DFT results

Compound  Space group  System  Method  Remark  Ionization potential (IP) [eV]  measured
(100)-oriented ordered CdS0.2Te0.8 surface  I-4m2  4.5 Å film  HSE06  -  5.82  -
(100)-oriented CsCuSe surface  Cmcm  8.2 Å film  mBEEF  -  2.96  -
(010)-oriented α-ruthenium tetraphosphide surface  -  11.6 Å film  r²SCAN  -  5.32  -
(11-20)-oriented BaHfP2 surface  R-3m  7.8 Å film  HSE06  -  3.62  -
barium thioaluminate (BaAl2S4)  P4/nbm  (100)-oriented surface, 11.5 Å film  rev-vdW-DF2  -  6.30  -
Rb2P2MnS6  P21/c  (010) surface, 18.3 Å film  HSE06  -  5.15  -
CaAl2O4  P21/m  (010) surface, 9.4 Å film  HSEsol  -  6.41  -
(001)-oriented Br5InK4 surface  I4/m  6.5 Å film  r2SCAN+D4  -  5.27  -
Ga2In6Se7Te  -  mercury incorporated on the indium sublattice (site 3 of 6) in a sheet, 1 in 12  HSE06  doubtful  6.16  -
(100)-oriented perovskite calcium stannate surface  -  8.5 Å film  LDA  -  6.57  CaSnO3 (Pnma): ionisation energy 8.207 eV (film, 17 nm, in situ UPS)
(0001)-oriented hexagonal H3O3Y surface  -  8.7 Å film  WC  -  5.37  -
ordered SnS0.5Se1.5  P2/m  freestanding sheet, 1 layer  HSE06  doubtful  6.69  -
(100)-oriented AuKTe2 surface  P4/mbm  12.1 Å film  WC  -  5.09  -
scandium(III) telluride (Sc2Te3)  R-3c  (0001)-oriented surface, 6.6 Å film  PBEsol  -  4.65  -
(110)-oriented Cl6Cs2InK surface  Fm-3m  7.7 Å film  r²SCAN  -  6.80  -
(110)-oriented H6K2Mn surface  Fm-3m  5.7 Å film  PBEsol  -  5.31  -